DFT results

According to RPBE, rhombohedral ordered W0.5Mo0.5 (R-3m) has an atomic volume of 16.6 Å³/atom.
At the DFT-PBE level, Zn7S2Se5 (R3m) (+2.25% uniaxial strain along [0001]) shows a ΔE vs. the undeformed cell of 3.196 meV per atom and a uniaxial stress σ (positive in tension) of 2.165 GPa.
At the PBE+D3(BJ) level, hexagonal MoSnS4 (P-6m2) (under biaxial strain of +2% in the (0001) plane, other dimensions fixed) shows a wavenumber of the lowest-lying optical phonon at the Brillouin zone centre (negative if imaginary) of -34.99 1/cm.
At the DFT-PBE level, rhombohedral Li2GeTeO6 (R3) ((11-20) in-plane biaxial strain of -1.5%) shows a theoretical band gap of 1.94 eV. When unstrained Li2GeTeO6 (R3) is measured, the band gap is 4.65 eV (powder, diffuse reflectance).